Simulation summary

formula	symmetry	case	method	remark	result	experimental value
tetragonal perovskite SrHfO$_{3}$	-	(110) biaxial strain, ε$_{∥}$ = +1.5%, ε$_{⊥}$ = 0	r²SCAN	without LO-TO splitting	highest Γ-point phonon frequency 799 cm-1	-
RhSn$_{2}$	I4/mcm	(001)-plane biaxial strain: -1%	HSE06	-	lowest optical phonon frequency at Γ (imaginary shown as negative) 101.3 cm-1	-
ordered Hf$_{0.5}$Zr$_{0.5}$Rh$_{2}$	F$\bar{4}$3m	-	HSE06	-	lowest optical phonon frequency at Γ (imaginary shown as negative) -109.9 cm-1	-
AgInGeTeS3	P1	-	r²SCAN	-	heat of formation -0.44 eV/atom	-
cubic BAs	-	under +1.12% shear between [110] and [001]	WC	-	calculated minimum vertical band gap 3.116 eV	unstrained BAs (F-43m): smallest direct gap = 4.12 eV (298 K, ellipsometry)
SrLaAgSn	F$\bar{4}$3m	-	vdW-DF-cx	-	mean atomic volume 29.3 Å³ per atom	-
Mg4IrCuSn2	P-6m2	-	rVV10	-	D(E) averaged from about 0.2 eV below to about 0.2 eV above E$_{F}$ 0.314 states/eV per atom	-
anti-ThCr2Si2-type La$_{2}$BiO$_{2}$	-	-	PBEsol	-	D(E) averaged from about 0.2 eV below to about 0.2 eV above E$_{F}$ 0.157 states/eV per atom	-
HfSi$_{2}$GeSe$_{8}$	Cmm2	-	LDA	-	heat of formation -0.31 eV/atom	-
YAuSO	Cm	-	PBEsol	-	ε$_{∞}$ (isotropic average) 6.462; mean long-wavelength refractive index 2.542	-
NaLaTe$_{2}$	R$\bar{3}$m	-	PBEsol	without LO-TO splitting	highest Γ-point phonon frequency 154 cm-1	-
Ga2S5	C2/m	-	r2SCAN+rVV10	-	conduction-band effective mass 0.34 m_e	-
ZnAl4Sb4S	R3m	-	r²SCAN	-	calculated minimum vertical band gap 0.724 eV	-
GeSbSe3	R-3	-	SevenNet-0+D3(BJ) (machine-learned potential)	-	heat of formation -0.29 eV/atom	-
In$_{3}$AlSb$_{3}$As	Cm	uniaxially strained by -1% along [100]	r²SCAN	-	maximum first-shell bond length around arsenic 2.678 Å; mean transverse normal strain 0.265 %	-
m-HfO$_{2}$	-	-	OFR2	-	mean atomic volume 11.3 Å³ per atom	volume = 11.53 Å³/atom (diffraction)
K2Na2TiTe4	C222	-1% biaxial strain in the (100) plane	HSE06	-	mean atomic volume 41.3 Å³ per atom	-
BiSbAs$_{2}$	R3m	uniaxially strained by +0.5% along [1$\bar{1}$00]	r2SCAN+D3(BJ)	-	lowest optical phonon frequency at Γ (imaginary shown as negative) 45.72 cm-1	-
Na2ZnSiS2Se2	Fmm2	-	PBEsol	without LO-TO splitting	highest Γ-point phonon frequency 483 cm-1	-
Rb$_{3}$Bi$_{3}$Te$_{2}$SSe$_{3}$	Cm	in the unit cell of K$_{3}$Bi$_{3}$Te$_{2}$SSe$_{3}$	HSE06	without LO-TO splitting	highest Γ-point phonon frequency 213 cm-1	-
W$_{5}$Pt	Cmmm	-	PET-OMat-S (machine-learned potential)	-	mean atomic volume 16.1 Å³ per atom	-
BaSrCdP$_{2}$	Cmc2$_{1}$	-	HSE06	-	mean atomic volume 28.6 Å³ per atom	-
ordered Hf$_{0.5}$Ti$_{0.5}$Fe$_{2}$	F$\bar{4}$3m	-	GAM	doubtful	magnetic moment per atom 1.27 μB/atom	-
Ti$_{3}$MoIr$_{2}$	Cmmm	(001)-plane biaxial strain: -1%	MACE-MPA-0 (machine-learned potential)	-	mean atomic volume 15.0 Å³ per atom	-